Computed values

Task: estimate the LDA result for the (100) surface plane of monoclinic V$_{2}$IrTe$_{6}$ [C2/m] (9.6 Å slab).
Answer: work function 5.05 eV

Task: estimate the PBEsol result for the (110) surface plane of orthorhombic PtGe (4.7 Å slab).
Answer: work function 4.84 eV

Q: What does HSE06 give for Pt replacing Bi (Pt$_{\mathrm{Bi}}$) (7-fold site) in triclinic BiNbO$_{4}$ (25% Pt-doped) (remark: doubtful: the result may have an error that comes from the set-up or the analysis)?
A: The mean distance from the doped site to its 7 nearest neighbours is 2.439 Å.

Q: What does N12 give for the (311) surface of diamond cubic Si [Fd-3m] (13.1 Å film, hydrogen-capped)?
A: The electron affinity is 3.49 eV.

Task: estimate the LDA result for Pb substituting for In in Zn2In3AlO8 [R-3m] (1 in 6) (remark: doubtful).
Answer: net spin moment of the cell 0.116 μB and largest spin moment on one atom 0.053 μB

Task: estimate the LDA result for Cu replacing Li (Cu$_{\mathrm{Li}}$) in cubic Li$_{2}$MgIn [Fm-3m] (1 out of 16).
Answer: density of states within about 0.4 eV of the Fermi level 0.271 states/eV per atom

Task: estimate the PBEsol result for CaMgLaAg [P4mm].
Answer: density of states within about 0.4 eV of the Fermi level 0.842 states/eV per atom

Q: What does PBEsol give for the (11-20) surface plane of trigonal Eu$_{2}$O$_{2}$S [P-3m1] (7.7 Å slab) (remark: doubtful: differences from other cells or methods may come from unequal k-meshes, smearings or other settings)?
A: The largest spin moment on one atom is 6.140 μB.

Task: estimate the r2SCAN+D4 result for Ca3Sb2P [P63].
Answer: formation energy -1.10 eV/atom

Q: What does PET-OMat-S (machine-learned potential) give for the (311) surface of L12 TiCo3 [Pm-3m] (5.3 Å film)?
A: The surface energy is 2.62 J/m2.

Task: estimate the SCAN+rVV10 result for the (010) surface of Ca2ZrO4 [Pbam] (9.8 Å film).
Answer: electron affinity 1.33 eV

Q: What does PBEsol give for a neutral N interstitial in TiNbZn2 [P4/mmm] (32-atom cell, from the pure elements)?
A: The formation energy is -1.89 eV.

Task: estimate the LDA result for AlB2-type ScZn$_{2}$.
Answer: density of states within about 0.2 eV of the Fermi level 0.736 states/eV per atom and mean Fermi velocity 4.554 10⁵ m/s

Q: What does PET-OMat-S (machine-learned potential) give for rhombohedral NiAl$_{6}$ [R-3]?
A: The volume is 15.1 Å³/atom.

Task: estimate the rigid-ion Morse (force field) result for the (001) surface plane of monoclinic ordered Sn$_{0.5}$Ge$_{0.5}$O$_{2}$ [C2/m] (14.8 Å slab).
Answer: surface energy 1.04 J/m2

Q: What does HSE06 give for the neutral Zn vacancy (V$_{\mathrm{Zn}}$) (site 1 of 3) in monoclinic MgCd$_{2}$Zn$_{3}$S$_{6}$ [Cm] (cell size N$_{atoms}$ = 36)?
A: The calculated widest gap near the Fermi level is 2.517 eV, the calculated gap between filled and empty levels is 0.000 eV, the net spin moment of the cell is 2 μB and the largest spin moment on one atom is 0.335 μB.

Task: estimate the SevenNet-l3i5 (machine-learned potential) result for the (100) surface plane of monoclinic InAl$_{2}$Sb$_{3}$ [C2] (20.0 Å slab).
Answer: surface energy 0.38 J/m2

Task: estimate the PBEsol result for the (11-20) surface plane of rhombohedral HfZr$_{2}$MoC$_{4}$ [R3m] (6.5 Å slab).
Answer: work function 3.39 eV

Task: estimate the SG4 result for monoclinic SnC [C2/m] (remark: doubtful: it includes the strain energy of another functional's geometry).
Answer: formation energy 0.71 eV/atom

In experiments on Sr2SiS4 (P21/m), the optical gap is 4.35 eV (roughly, the onset of absorption, at an unstated temperature, by diffuse reflectance, on a powder).
Q: What does DSH give for orthorhombic Sr$_{2}$SiS$_{4}$ [Ama2]?
A: The calculated widest gap near the Fermi level is 5.362 eV and the calculated gap between filled and empty levels is 5.362 eV.

Q: What does LDA give for rock-salt ScS [Fm-3m]?
A: The density of states within about 0.4 eV of the Fermi level is 0.494 states/eV per atom.

Q: What does LDA give for tetragonal BeCu$_{2}$I$_{4}$ [I-42m]?
A: The calculated smallest direct gap is 1.608 eV.

Task: estimate the HSE06 result for the (001) surface of Cs2IrOCl5 [Cmcm] (4.3 Å film).
Answer: largest spin moment on one atom 0.810 μB

Task: estimate the PBEsol result for tetragonal HfAlC$_{2}$ [P4/mmm].
Answer: elastic Debye temperature 540.2 K

Q: What does HSE06 give for Se replacing As (Se$_{\mathrm{As}}$) (site 3 of 4) in rhombohedral Ga$_{7}$P$_{3}$As$_{4}$ [R3m] (25% Se-doped)?
A: The calculated widest gap near the Fermi level is 0.475 eV and the calculated gap between filled and empty levels is 0.000 eV.

Task: estimate the HSE06 result for tetragonal Ti$_{3}$Pd$_{2}$ [P4/mmm].
Answer: density of states within about 0.2 eV of the Fermi level 0.667 states/eV per atom, spin polarisation near the Fermi level 0.86 % and largest spin moment on one atom 0.981 μB

Task: estimate the r2SCAN result for A15 Mo3Pt [Pm-3n].
Answer: formation energy -0.11 eV/atom

Q: What does r2SCAN+SOC give for a neutral N interstitial (N$_{\mathrm{i}}$) in tetragonal CaPt$_{2}$O$_{4}$ [P4$_{2}$/mmc] (28-atom cell, μ$_{i}$ = μ$_{i}$(pure element)) (remark: doubtful: it includes the strain energy of another functional's geometry)?
A: The formation energy is 2.57 eV.

Task: estimate the r2SCAN result for the (10-10) surface of Hf2Si [P-62m] (18.8 Å film).
Answer: surface energy 2.27 J/m2

Task: estimate the r2SCAN result for CaMgGa2 [P4/mmm].
Answer: lattice constant a 3.457 Å and lattice constant c 7.031 Å

Task: estimate the r2SCAN result for Cu replacing Mn (Cu$_{\mathrm{Mn}}$) (5-fold site) in tetragonal Mn$_{3}$N$_{2}$ [P4/mmm] (1 out of 24) (remark: doubtful: a label or description may not fit the structure that was computed).
Answer: mean distance from the doped site to its 5 nearest neighbours 2.296 Å

Task: estimate the MS1 result for the (100) surface of Be2HgZn3S6 [C2] (16.7 Å film).
Answer: ionization energy 6.07 eV